First-principles data

Compound	Symmetry	System	Theory	Remark	Result	measured
MgRh₃B	Pm-3m	V_B⁰, 35-site supercell, all Δμ = 0 relative to the elemental phases	r²SCAN	-	defect formation energy 1.12 eV	-
Ti₃ZnN₂	P6₃/mmc	V_Zn⁰, 48-atom simulation cell	GGA-PBEsol	-	N(E) within ~0.4 eV of E_F 0.559 states/eV per atom	-
CaCu6Al6	C2/m	neutral Al-on-Cu antisite (site 1 of 2), 26-atom cell, from the pure elements	AM05	doubtful: it includes the strain energy of another functional's geometry	defect formation energy 0.03 eV	-
SrV₂O₅	P2₁/m	-	r²SCAN	-	highest spin moment of any atom 0.766 μ_B	-
LaTaO₄	I4₁/a	-	vdW-DF2	-	cell volume per atom 15.3 Å³/atom	LaTaO4 (Cmc21): volume 13.70 Å³/atom (diffraction)
MgHf2C	R3m	(11-20) surface, 6.5 Å film	HISS	-	E_vac − E_F 3.23 eV	-
PdTe2	P-3m1	Re substituting for Pd, 1 in 9	HSE12	-	N(E) within ~0.4 eV of E_F 0.338 states/eV per atom	-
CaRuFeP₂	I-4m2	Ru_P⁰, 25-site supercell, all Δμ = 0 relative to the elemental phases	GGA-PBEsol	-	defect formation energy 3.77 eV	-
In₄Sn₅	I4/mmm	V_Sn⁰ (next to 6 In and 6 Sn), 27-site supercell, μ_In at the In-rich limit	BEEF-vdW	doubtful: it includes the strain energy of another functional's geometry	defect formation energy 0.20 eV	-
Ti₂IrAl₃	P6₃/mmc	Co_Ir, site fraction 1/6	r²SCAN	-	N(E) within ~0.4 eV of E_F 0.591 states/eV per atom; spin polarization near the Fermi level 12.95 %; net spin magnetic moment per cell 14.61 μ_B; highest spin moment of any atom 0.997 μ_B	-
LiP	P21/c	(010) surface, 12.3 Å film	DFT-LDA	-	E_vac − E_F 4.45 eV	-
ZrNiCuSi2	I-4m2	(100) surface, 5.6 Å film	r²SCAN	-	E_vac − E_F 4.60 eV	-